ordered In0.5Al0.5N [Cm], Si on the N site (next to 3 Al and 1 In), +1% biaxial strain in the (10-10) plane (indexed on the ordered cell), 1 in 16 / GGA-PBEsol / a-axis lattice constant: 5.851 Å / b lattice parameter: 3.340 Å / unit cell dimension c: 5.503 Å / average distance from the dopant site to its 4 nearest neighbors: 2.414 Å / atomic volume change ΔΩ/Ω0: 2.932 %
MnFeNi2 [Pmmm] / GGA-PBEsol / a-axis lattice constant: 2.476 Å / b lattice parameter: 3.535 Å / unit cell dimension c: 4.949 Å
ordered In0.5Ga0.5Sb [P3m1], Si on the Sb site (next to 3 Ga and 1 In), 1 out of 18 / r²SCAN / a-axis lattice constant: 4.439 Å / unit cell dimension c: 7.368 Å / average distance from the dopant site to its 4 nearest neighbors: 2.506 Å / atomic volume change ΔΩ/Ω0: -2.039 %
ordered Sn0.125Si0.875C [Cm], Sb on the Si site (site 5 of 7), 1 out of 14 / r²SCAN / a-axis lattice constant: 21.41 Å / b lattice parameter: 3.175 Å / unit cell dimension c: 5.499 Å / average distance from the dopant site to its 4 nearest neighbors: 2.092 Å / atomic volume change ΔΩ/Ω0: 2.947 %
Na6MnTe4 [P63mc] / GGA-PBEsol / a-axis lattice constant: 9.977 Å / unit cell dimension c: 7.578 Å; vs measured: a = 10.14, c = 7.748 Å (diffraction)
rocksalt lithium hydride / GGA-PBEsol / a-axis lattice constant: 3.980 Å; vs measured: a = 4.1 Å
CoNiSi4 [P4/mmm] / GGA-PBE / a-axis lattice constant: 3.801 Å / unit cell dimension c: 5.390 Å / density: 4.904 g/cc / mean nearest-neighbour distance: 2.321 Å / minimum interatomic distance: 2.316 Å
Al2PAs [R3m] / GGA-PBE / a-axis lattice constant: 3.975 Å / unit cell dimension c: 19.48 Å
wurtzite-stannite copper cadmium germanium sulfide [Pmn2_1] / GGA-PBE / a-axis lattice constant: 7.774 Å / b lattice parameter: 6.614 Å / unit cell dimension c: 6.352 Å; vs measured: a = 7.692, b = 6.555, c = 6.299 Å (diffraction, on the paper's own axes)
Co9S8 [I4/mmm], Cu substituting for Co (6-fold site), 1 in 18 / r²SCAN / a-axis lattice constant: 6.937 Å / unit cell dimension c: 9.794 Å / average distance from the dopant site to its 6 nearest neighbors: 2.429 Å / atomic volume change ΔΩ/Ω0: 2.691 %
zinc selenide / GGA-PBEsol / a-axis lattice constant: 5.638 Å / density: 5.350 g/cc / mean nearest-neighbour distance: 2.441 Å / minimum interatomic distance: 2.441 Å; vs measured: a = 5.669 Å (300 K), density = 5.266 g/cm³
potassium chloride / r²SCAN / a-axis lattice constant: 6.290 Å; vs measured: a = 6.293 Å (cubic)
barium hydride [Fm-3m], K on the Ba site, 1 out of 16 / GGA-PBEsol / a-axis lattice constant: 6.281 Å / average distance from the dopant site to its 8 nearest neighbors: 2.873 Å / atomic volume change ΔΩ/Ω0: 0.400 %
Y3TiO6 [P-62m] / r²SCAN / a-axis lattice constant: 6.830 Å / unit cell dimension c: 4.236 Å
ordered Ge0.375Si0.625 [R3m], Bi on the Ge site (site 2 of 3), 1 out of 12 / GGA-PBEsol / a-axis lattice constant: 3.924 Å / unit cell dimension c: 38.45 Å / average distance from the dopant site to its 4 nearest neighbors: 2.650 Å / atomic volume change ΔΩ/Ω0: 1.976 %
3C-silicon carbide [F-43m], B on the Si site, 1 out of 16 / GGA-PBE / a-axis lattice constant: 4.349 Å / average distance from the dopant site to its 4 nearest neighbors: 1.753 Å / atomic volume change ΔΩ/Ω0: -2.092 %
Ce2ZrO6 [P-3m1] / GGA-PBEsol / a-axis lattice constant: 3.758 Å / unit cell dimension c: 9.085 Å / density: 6.988 g/cc / mean nearest-neighbour distance: 2.243 Å / minimum interatomic distance: 2.140 Å
Ti3Ni4 [R-3], Cu on the Ni site (12-fold site), 1 out of 16 / GGA-PBE / a-axis lattice constant: 11.28 Å / unit cell dimension c: 5.059 Å / average distance from the dopant site to its 12 nearest neighbors: 2.686 Å / atomic volume change ΔΩ/Ω0: 0.496 %
B6P [R-3m], Si substituting for P, 1 in 4 / r²SCAN / a-axis lattice constant: 5.996 Å / unit cell dimension c: 11.93 Å / average distance from the dopant site to its 3 nearest neighbors: 1.972 Å / atomic volume change ΔΩ/Ω0: 1.417 %
InBP2 [R3m] / GGA-PBEsol / a-axis lattice constant: 3.629 Å / unit cell dimension c: 18.80 Å / density: 4.359 g/cc / mean nearest-neighbour distance: 2.118 Å / minimum interatomic distance: 1.934 Å
TaTi3Se8 [P-3m1] / PBE+D3(BJ) / a-axis lattice constant: 3.472 Å / unit cell dimension c: 23.70 Å
molybdenum mononitride [P6_3/mmc], Ru on the Mo site (site 1 of 2), 1 out of 16 / GGA-PBE / a-axis lattice constant: 2.873 Å / unit cell dimension c: 11.39 Å / average distance from the dopant site to its 6 nearest neighbors: 2.264 Å / atomic volume change ΔΩ/Ω0: 0.415 %
HfPtSe4 [P-3m1] / rev-vdW-DF2 / a-axis lattice constant: 3.737 Å / unit cell dimension c: 11.52 Å
LiCuBr2 [Pmn2_1] / GGA-PBEsol / a-axis lattice constant: 4.019 Å / unit cell dimension c: 6.567 Å